Compound	Space group	Method	Finite-temperature volume V at 300 K (MLIP, vibrations included) [Å^3/atom]	experiment
monoclinic Ba2ZnO3	C2/c	a learned potential, at 300 K with vibrations, on a structure that the potential relaxed and DFT didn't	17.40	volume = 17.36 Å³/atom (diffraction)
monoclinic V3Ni7	C2/m	a learned potential, at 300 K with vibrations, on a structure that the potential relaxed and DFT didn't	11.33	-
monoclinic NdVO3	P21/m	a learned potential, at 300 K with vibrations, on a structure that the potential relaxed and DFT didn't	11.73	NdVO3 (Pm-3m): volume = 11.77 Å³/atom (diffraction)